α-Ti (space group P6₃/mmc, No. 194) by DFT-LDA -> density of states within about 0.2 eV of the Fermi energy 1.081 states/eV per atom, avg. Fermi velocity v_F 2.507 10⁵ m/s
zinc-blende CuCl (space group F-43m, No. 216) by r²SCAN -> volumetric mass density 4.275 g/cm^3, average nearest-neighbour interatomic distance 2.320 angstrom, a 5.358 angstrom, average Cl-site bond length (4 nearest neighbors) 2.320 angstrom [experiment: density = 4.14 g/cm³ (γ, zincblende), a = 5.41 Å (zincblende (B3), 298 K)]
TiWN₂ (space group P-6m2, No. 187) by PET-OMat-S (machine-learned potential) -> frequency of the lowest Γ-point optical mode (negative values denote imaginary frequencies) 217.1 1/cm
NiCu2 (space group Immm) by GGA-PBEsol -> density of states within about 0.2 eV of the Fermi energy 0.564 states/eV per atom, avg. Fermi velocity v_F 4.687 10⁵ m/s, Voigt–Reuss–Hill shear modulus 71.26 GPa, Young's modulus (Voigt–Reuss–Hill average) 189.7 GPa, Poisson's ratio ν_H in the Hill approximation 0.331, longitudinal sound velocity v_l (polycrystalline) 5.486 km/s
gamma TiAl, external pressure of 20 GPa by r²SCAN -> basal-plane ρλ 7.464 10⁻¹⁶ Ω m², ρλ product along [001] 9.725 10⁻¹⁶ Ω m²
ordered In₀.₅Sc₀.₅N (space group R3m, No. 160) by GGA-PBEsol -> stiffness matrix element C13 90.55 GPa, stiffness matrix element C33 228.1 GPa, stiffness matrix element C44 35.02 GPa, Poisson's ratio ν_H in the Hill approximation 0.354, longitudinal sound velocity v_l (polycrystalline) 6.201 km/s, aggregate shear-wave velocity V_S 2.946 km/s
TiN by GGA-PBE -> volume 10 Å^3/atom [experiment: volume = 9.49 Å³/atom (diffraction)]
Na (space group Im-3m) by PET-OMAD-S (machine-learned potential) -> volume 36 Å^3/atom [experiment: volume = 37.98 Å³/atom (78 K, diffraction)]
rhombohedral NaN₃, (0001) plane strained biaxially by +1.6%, remaining dimensions unchanged by r2SCAN+rVV10 -> computed band gap 4.4 eV
RuOsAl₄ (space group Cmmm, No. 65) by PET-OMAD-S (machine-learned potential) -> volume 14 Å^3/atom
TaIrNiAl (space group P4mm, No. 99) by r²SCAN -> K_0 233 GPa
MoTiN2 (space group P-6m2) by GGA-PBEsol -> volume 10 Å^3/atom
Mg2SSe (space group P3m1) by PET-OMat-S (machine-learned potential) -> formation energy per atom -1.3 eV per atom
Li₂PdO₂ (space group Immm, No. 71) by LAK (remark: doubtful) -> harmonic mean of the directional hole effective masses 2.383 m_0
scheelite ZrGeO₄ by GGA-PBE -> volume 11 Å^3/atom [experiment: volume = 10.41 Å³/atom (diffraction)]
rock-salt SrS (space group Fm-3m), -0.5% uniaxial strain along [001] by GGA-PBE -> computed minimum vertical band gap 3.053 eV [experiment: unstrained SrS (NaCl type, Fm-3m): smallest direct gap = 4.83 eV (single crystal, 2 K, direct gap at X point)]